Computed values

Cs3ReO4 (I-42m) was studied in r2SCAN, where its lowest zone-centre optic mode frequency (negative when imaginary) equals 48.94 cm⁻¹, its average high-frequency dielectric constant equals 3.261 and its direction-averaged n(0) equals 1.806.

B₄As₃P (P4̄3m) was studied in PET-OMAD-S (machine-learned potential), where its average volume per atom equals 13.1 Å³ per atom.

Within HSEsol, ZrAuAl (P6₃/mmc) (+1.5% uniaxial strain parallel to [112̄0]) is found to have a lowest zone-centre optic mode frequency (negative when imaginary) of -117.4 cm⁻¹.

Within v2-sregTM, ScGe₂NbO₈ (I4̄m2) is found to have a hole effective mass (harmonic mean over directions) of 2.899 m₀.

Within PBEsol, ordered In₀.₂Ga₀.₈P₀.₆Sb₀.₄ (R3m) (-1.5% isotropic strain within the (0001) plane) is found to have an average volume per atom of 23.9 Å³ per atom.

Within r²SCAN+D4, bismuth telluroiodide (P3m1) is found to have a calculated energy gap of 1.50 eV. Experimentally, it has an optical gap of 0.45 eV (295 K, indirect edge, includes energy of participating phonon, absorption edge).

Within PBEsol, ordered Sr₀.₅Ca₀.₅PdGa (P3̄m1) is found to have a density of states N(E) averaged over approximately EF ± 0.2 eV of 0.601 states/eV per atom.

Pd3PtAg2S6 (P-3m1) was studied in WC (remark: without LO-TO splitting), where its top zone-centre optical mode equals 352 cm⁻¹.

Within PBEsol, LaGe5 (Immm) (+2.25% biaxial strain in the (100) plane) is found to have a density of states N(E) averaged over approximately EF ± 0.2 eV of 0.439 states/eV per atom, a strain energy of 8.552 meV atom⁻¹ and a mean in-plane stress (negative in compression) of 2.913 GPa.

ordered CdS₀.₂₅Te₀.₇₅ (Pmn2₁) was studied in HSE06, where its mass density equals 5.503 g cm⁻³, its mean nearest-neighbour (NN) spacing equals 2.665 Å, its cell length a equals 9.033 Å, its cell length b equals 7.817 Å, its lattice parameter c equals 7.390 Å and its average distance from Te to its 4 nearest neighbors equals 2.839 Å.

Within HSE06, ordered Sn₀.₁₂₅Ge₀.₆₂₅Si₀.₂₅ (Cmm2) (+4.5% isotropic strain within the (001) plane) is found to have a strain energy of 37.25 meV atom⁻¹ and a mean in-plane stress (negative in compression) of 5.269 GPa.

Within PBEsol+D3, BaCdOTe (P6₃mc) is found to have a calculated Eg^dir of 1.497 eV.

Rb₂KTeH (P4/mmm) (+2% uniaxial strain parallel to [100]) was studied in r²SCAN+D3(BJ)-ATM, where its lowest zone-centre optic mode frequency (negative when imaginary) equals 39.56 cm⁻¹, its average high-frequency dielectric constant equals 3.582 and its direction-averaged n(0) equals 1.893.

PbCdSn₂Se₄ (P2/m) was studied in PET-OMAD-S (machine-learned potential), where its K0 equals 55 GPa.

Within TM, W₆GeSi₂ (P6̄2m) is found to have an enthalpy of formation of 0.00 eV per atom.

Within r²SCAN+rVV10+SOC, ordered Ga₀.₄Al₀.₆P₀.₆Sb₀.₄ (R3m) (remark: doubtful: it includes the strain energy of another functional's geometry) is found to have an enthalpy of formation of -0.40 eV per atom.

W2CuRh (Pmm2) was studied in PBEsol, where its average volume per atom equals 14.0 Å³ per atom.

Within r2SCAN, FeCoSi2 (P4/mmm) is found to have a lowest zone-centre optic mode frequency (negative when imaginary) of 184.4 cm⁻¹.

Within PBEsol, ordered Mg₀.₅Zn₁.₅LaAl₂ (P4̄m2) is found to have a K0 of 72 GPa.

ordered InAs₀.₂₅Sb₀.₇₅ (P4̄m2) was studied in LDA (remark: doubtful: it includes the strain energy of another functional's geometry), where its enthalpy of formation equals -0.09 eV per atom.

Within PBEsol, rhombohedral cesium germanium chloride (R3m) is found to have an average volume per atom of 29.5 Å³ per atom.

Within WC, chalcopyrite MgSiP2 (I-42d) (+2.25% shear strain between [100] and [001]) is found to have a calculated energy gap of 1.24 eV. In the lab, unstrained MgSiP2 (chalcopyrite, I-42d) shows a band gap of 2.34 eV (UV-vis-NIR transmittance).

Y₂ZrScP₂ (Immm) (+1.6% biaxial strain in (001), no Poisson relaxation) was studied in r2SCAN (remark: without LO-TO splitting), where its top zone-centre optical mode equals 252 cm⁻¹.

HfTi₂GeO₈ (P2/m) was studied in r2SCAN, where its enthalpy of formation equals -3.09 eV per atom.